Comparing methods with experiment: band gap

AuCu3-type USn3
- expt.: 0 eV (a metal, no gap)
- calculated, r²SCAN: 0.00 eV
- calculated, GGA-PBE: 0.00 eV

fluorite-type SrCl2 (Fm-3m)
- expt.: 7.5 eV
- calculated, HSE: 6.59 eV
- calculated, GGA-PBEsol: 5.23 eV
- calculated, GW (G0W0@r2SCAN): 7.87 eV

alpha-B2O3
- expt.: 9.0 eV (α, hexagonal)
- calculated, GGA-PBE: 6.28 eV

tetragonal Na3PS4 (P-421c)
- expt.: 4.05 eV (powder, UV-vis diffuse reflectance)
- calculated, r²SCAN: 2.68 eV
- calculated, PBE0: 4.17 eV
- calculated, LDA: 1.96 eV

Mn3P (I-4)
- expt.: 0 eV (a metal, no gap)
- calculated, GGA-PBEsol: 0.00 eV
- calculated, r²SCAN: 0.00 eV
- calculated, HSE: 0.00 eV

YPd2Sn (Fm-3m)
- expt.: 0 eV (a metal, no gap)
- calculated, HSE: 0.00 eV
- calculated, r²SCAN: 0.00 eV
- calculated, GGA-PBEsol: 0.00 eV

alpha-Si3N4
- expt.: 5.6 eV (optical gap, powder, diffuse reflectance edge)
- calculated, GW (G0W0@r2SCAN): 7.01 eV
- calculated, GGA-PBE: 4.66 eV
- calculated, HSE: 6.14 eV

Na3Cu4S4 (Pbam)
- expt.: 0 eV (metallic, no gap)
- calculated, HSE: 0.00 eV
- calculated, r²SCAN: 0.00 eV

wurtz-kesterite Li2ZnSnS4
- expt.: 2.87 eV (powder, diffuse reflectance)
- calculated, HSE: 3.37 eV
- calculated, r²SCAN: 2.73 eV
- calculated, GGA-PBEsol: 2.19 eV

Nb3Ir (Pm-3n)
- expt.: 0 eV (A15, a metal, no gap)
- calculated, LDA: 0.00 eV
- calculated, r²SCAN: 0.00 eV
- calculated, GGA-PBEsol: 0.00 eV

LaRu2Si2 (I4/mmm)
- expt.: 0 eV (ThCr2Si2 type, a metal, no gap)
- calculated, HSE: 0.00 eV
- calculated, GGA-PBEsol: 0.00 eV
- calculated, GGA-PBE: 0.00 eV

Th3Al2 (P4/mbm)
- expt.: 0 eV (tetragonal, a metal, no gap)
- calculated, r²SCAN: 0.00 eV
- calculated, r2SCAN+SOC: 0.00 eV
- calculated, GGA-PBEsol: 0.00 eV

Tl4PbSe3 (P4/ncc)
- expt.: 0.34 eV (tetragonal, single crystal, ellipsometry / UV-vis diffuse reflectance)
- calculated, HSE: 0.37 eV
- calculated, r2SCAN+rVV10: 0.32 eV

BaSiN2 (Cmce)
- expt.: 4.1 eV (powder, diffuse reflectance)
- calculated, LDA: 2.76 eV
- calculated, GGA-PBEsol: 2.92 eV
- calculated, HSE: 4.14 eV

CeCu2Ge2 (I4/mmm)
- expt.: 0 eV (a metal, no gap)
- calculated, GGA-PBEsol: 0.00 eV
- calculated, LDA: 0.00 eV
- calculated, r²SCAN: 0.00 eV

delafossite NdCuO2
- expt.: 3.14 eV (optical gap, powder)
- calculated, GGA-PBE: 0.51 eV